- Cl<sub>6</sub>FePd (space group C2, #5): r2SCAN+U+rVV10 density 2.79 g/cm³
- AlInMn<sub>4</sub>Mo<sub>2</sub> (space group R-3m, #166): r²SCAN density 7.49 g/cm³, energy above competing phases 103 meV/atom, cohesive energy 3.80 eV/atom, states at Fermi level 0.50 per eV per atom
- CaFe<sub>2</sub>O<sub>5</sub>Sr (space group Cm, #8): r2SCAN+U density 4.52 g/cm³, energy above competing phases 11 meV/atom
- ClGd<sub>2</sub>Mn<sub>2</sub> (space group P6<sub>3</sub>/mmc, #194): r2SCAN+rVV10 density 6.88 g/cm³, cohesive energy 4.06 eV/atom, states at Fermi level 0.41 per eV per atom
- STeW (space group P6<sub>3</sub>mc, #186): r2SCAN+D4 exfoliation energy 26.2 meV/Å²
- CuNiO<sub>2</sub> (space group C2/m, #12): r2SCAN+U density 6.65 g/cm³
- BeNiSc (space group Cmcm, #63): r²SCAN energy of formation -0.38 eV/atom
- K<sub>2</sub>O<sub>5</sub>SrW (space group C2, #5): r²SCAN calculated band gap 1.92 eV
- Lu<sub>3</sub>P<sub>3</sub>S<sub>2</sub>Zn<sub>2</sub> (space group R-3m, #166): r2SCAN+rVV10 volume 20.4 Å³/atom
- CaInLiNi<sub>3</sub> (space group P6<sub>3</sub>mc, #186): PBE volume 16.4 Å³/atom
- LiRhSe<sub>2</sub> (space group P-3m1, #164): r2SCAN+rVV10 volume 17.7 Å³/atom
- Na4BiAlO6 (space group C2): r²SCAN density 5.09 g/cm³, energy above competing phases 32 meV/atom, cohesive energy 4.19 eV/atom
- α-NaVO3 (space group C2/c): HSE06 calculated least direct gap 4.90 eV; vs experiment: band gap = 3.1 eV (powder, 295 K, diffuse reflectance)
- CuFe<sub>3</sub>Sb<sub>12</sub> (space group R-3, #148): r²SCAN energy of formation 0.05 eV/atom
- Cl<sub>4</sub>F<sub>6</sub>O<sub>2</sub> (space group P-1, #2): r2SCAN+rVV10 energy of formation -0.50 eV/atom
- F<sub>6</sub>FeLi<sub>3</sub> (space group R3, #146): r2SCAN+U (remark: the magnetic order is undecided) largest atomic moment 4.07 μB, magnetisation 0.00 T, lead of parallel spins over the best other order 0.0 meV per magnetic atom
- Rh<sub>3</sub>Se<sub>8</sub> (space group R-3, #148): r²SCAN net moment 0.00 μB/atom
- C<sub>2</sub>N<sub>2</sub>O<sub>2</sub>S<sub>2</sub> (space group P2<sub>1</sub>2<sub>1</sub>2, #18): r2SCAN+D4 volume 18.5 Å³/atom
- Fe<sub>4</sub>MnSi<sub>2</sub>Ti (space group I4<sub>1</sub>/amd, #141): PBE energy of formation -0.50 eV/atom
- AgBaLiS<sub>2</sub> (space group P4<sub>2</sub>/mmc, #131): r²SCAN net moment 0.00 μB/atom
- Ba<sub>2</sub>O<sub>6</sub>RuYb (space group Fm-3m, #225): a test of r2SCAN's magnetic order (no splitting calculated) mean altermagnetic splitting in HSE06 0.000 eV
- Al<sub>2</sub>S<sub>4</sub>Zn (space group R3m, #160): r2SCANh energy of formation -1.11 eV/atom
- La<sub>4</sub>Sb<sub>4</sub>SnZr (space group I4/m, #87): r²SCAN density 6.32 g/cm³, energy above competing phases 135 meV/atom, cohesive energy 4.70 eV/atom, states at Fermi level 0.18 per eV per atom
- Ta3Se2 (space group P-3m1): r2SCAN+rVV10 net moment 0.00 μB/atom
- NaRh<sub>6</sub>Sn<sub>4</sub> (space group P-6m2, #187): r²SCAN energy of formation -0.36 eV/atom
- W2Ir6B (space group P-3m1): r²SCAN net moment 0.00 μB/atom
- Be<sub>3</sub>La<sub>2</sub>Ru<sub>2</sub> (space group P-3m1, #164): r2SCAN+rVV10 energy of formation 0.03 eV/atom
- Cs<sub>3</sub>TaTe<sub>5</sub> (space group Cmc2<sub>1</sub>, #36): r²SCAN volume 41.5 Å³/atom
- K<sub>4</sub>O<sub>12</sub>SrU<sub>3</sub> (space group Im-3m, #229): PBE energy of formation -2.83 eV/atom
- AgCuF<sub>8</sub> (space group C2/m, #12): PBE energy of formation -0.91 eV/atom
- MnGaGe (space group P4/nmm): r2SCAN+rVV10 largest atomic moment 3.19 μB, magnetisation 0.00 T, size of the spin polarisation at Fermi level 0.0 %, lead of parallel spins over the best other order -15 meV per magnetic atom; vs experiment: ordered moment = 1.66 μB (Cu2Sb type, for Mn, M(I) site), saturation magnetisation = 0.417 T (293 K)
- CuF<sub>6</sub>Mn<sub>2</sub> (space group P2, #3): r2SCAN+U net moment 1.00 μB/atom